First-principles data

[r2SCAN] Ag2AlF5 (Cmcm): distance to the next valence band = 0.16 eV
[r²SCAN+rVV10] CaAs (P63/mmc): volume = 25.8 Å³ per atom; vs measured: CaAs (P-62m): volume = 26.39 Å³/atom (diffraction)
[r2SCAN] barium cadmium tantalate (P-3m1): mean Bader basin volume (Ba) = 22.4 Å³, mean Bader basin volume (Cd) = 13.1 Å³, mean Bader basin volume (Ta) = 9.0 Å³, mean Bader basin volume (O) = 13.3 Å³
[r2SCAN] NiAuBi (F-43m): elastic constant (C11) = 146 GPa, elastic constant (C12) = 87.2 GPa, elastic constant (C44) = 19.5 GPa